Simulation summary

Compound; Symmetry; System; Theory; Remark; Result; experiment
Zn3TeS2; Cmc21; -; r2SCAN; -; formation energy from the elements -0.81 eV per atom; -
BaCuScS₃; Cmcm; -; r2SCAN; -; formation energy from the elements -1.89 eV per atom; -
YInS₃; P2₁2₁2₁; -; r2SCAN; -; mean atomic volume 22.1 A^3/atom; -
LiCa4Ga; F-43m; -; r2SCAN; -; net spin moment 0.02 μ_B/atom; -
lime (CaO); -; no spin; r²SCAN+rVV10; -; "crystal density 3.41 g/cm^3; cohesive energy (E_coh) 5.81 eV per atom"; CaO (Fm-3m): density 3.35 g/cm³ (theoretical density), cohesive energy 5.47 eV per atom (with the zero-point motion left in, extrapolated to 0 K, from enthalpies of formation and atomisation)
ScGa₁₅As₁₂P₄; R3m; -; r²SCANh; -; formation energy from the elements -0.51 eV per atom; -
UNi₄Cu(111) surface; F-43m; -; RPBE; -; "E_ad of H using RPBE -0.59 eV; E_ad of S using RPBE -2.02 eV; RPBE adsorption energy difference E_ads(H) − E_ads(S) 1.43 eV"; -
La₂HgO₄; C2/m; -; HSE06; -; "calculated E_g^dir 4.09 eV; crystal density 7.30 g/cm^3; energy relative to the most stable decomposition products -50 meV atom⁻¹"; -
Lu₃HgN; Pm-3m; -; r2SCAN; -; "shear modulus G 86 GPa; Young's modulus of elasticity 203 GPa"; -
CrTa11N12; C2; -; r2SCAN; -; incompressibility 343 GPa; -
Ta₂Nb₃B₆(101) surface; Cmmm; -; r2SCAN; -; surface energy per unit area 3.08 J/m²; -
Au₃TiTe₄; P-43m; neutral V_{Au} defect, Au-rich; r²SCAN+rVV10; -; formation energy E_f 0.66 eV; -
rock-salt GdTe; -; -; r2SCAN; -; mean atomic volume 30.2 A^3/atom; -
Sr₁₆Co₇MnTe₈O₄₈; P-1; -; r²SCAN+U; the magnetic order is undecided; net spin moment 0.03 μ_B/atom; -
MgHg7Zn24Se32; Cm; -; HSEsol; -; net spin moment 0.00 μ_B/atom; -
GaGeTe; R-3m; -; G0W0 from r²SCAN (with r²SCAN's spin-orbit coupling added); -; "calculated lowest direct energy gap at the G0W0 level including spin–orbit interaction 1.05 eV; calculated direct QP gap minus fundamental QP gap (G_0W_0, SOC included) 0.00 eV"; -